First-principles data

YGeSi (Cmcm, No. 63) / DFT-r2SCAN / average formation energy E$_{f}$ for a vacancy set: 1.78 eV
WZ InP / r2SCAN+rVV10 / volume: 25.5 A^3/atom [expt.: InP (F-43m): volume = 25.27 Å³/atom (diffraction)]
orthorhombic TbPd3Au2 (Cmmm) / DFT-r2SCAN / ρ: 13.92 g cm⁻³ / decomposition energy ΔE$_{d}$ (compound minus competing phases): 5 meV/atom / electronic density of states at the Fermi level N(E$_{F}$): 0.29 per eV per atom
K$_{2}$Si$_{4}$O$_{9}$ (P$\bar{1}$, No. 2) / DFT-r2SCAN / net magnetization: 0.00 μB/atom
Nb$_{5}$GaSi$_{2}$ (I4/mcm, No. 140) / DFT-r2SCAN / rigidity modulus: 127 GPa / modulus of elasticity: 314 GPa
NaLa$_{4}$Te$_{5}$ (Immm, No. 71) / DFT-r2SCAN / ρ: 5.90 g cm⁻³ / decomposition energy ΔE$_{d}$ (compound minus competing phases): -6 meV/atom / cohesive energy E$_{c}$: 4.59 eV atom⁻¹ / electronic density of states at the Fermi level N(E$_{F}$): 0.45 per eV per atom
Cu6Si (R-3m) / DFT-r2SCAN / volume: 11.6 A^3/atom
Sc$_{2}$TeS$_{2}$ (Immm, No. 71) / DFT-r2SCAN / rigidity modulus: 33 GPa / modulus of elasticity: 83 GPa
LaPdIn$_{5}$ (P4/mmm, No. 123) / DFT-PBEsol / heat of formation: -0.50 eV atom⁻¹
Co$_{4}$GaGe$_{3}$ (R3, No. 146) / DFT-r2SCAN / crystal elongation from the Wulff construction: 1 / flatness of the equilibrium crystal habit: 1 / Wulff-averaged surface energy: 1.41 J m⁻² / formation energy of a 5 nm nanoparticle: 0.051 eV atom⁻¹ / ECS sphericity: 0.94
ordered CdSe$_{0.2}$S$_{0.8}$ (Cmc2$_{1}$, No. 36) / a fit to the RPA's screening (on r2SCAN's bands) / screening parameter μ: 1.21 Å⁻¹
CdSnSbAs (Cc, No. 9) / derived from HSE06, and from the study of doping limits (r2SCAN+rVV10, against HSE06's band edges) / energy difference between the n-type and p-type doping limits: 0.88 eV
In$_{4}$Sb$_{2}$O$_{9}$ (Pbam, No. 55) / a search for hops corrected in HSE06 (with a learned potential, which alone relaxed some or all structures) (remark: here with no correction for the supercell's size) / HSE06 diffusion barrier for interstitial copper along the most favourable path: 0.816 eV
Cs$_{24}$Pr$_{8}$ScSb$_{15}$O$_{48}$ (P3m1, No. 156) / DD-RSH-CAM (remark: 4f levels left out) / theoretical band gap E$_{g}$: 4.39 eV
Zr$_{4}$GeN$_{2}$ (Cmcm, No. 63) / DFT-r2SCAN / compression modulus: 182 GPa
Pa$_{15}$SbN$_{16}$ (Im$\bar{3}$m, No. 229) / DFT-PBEsol / volume: 14.9 A^3/atom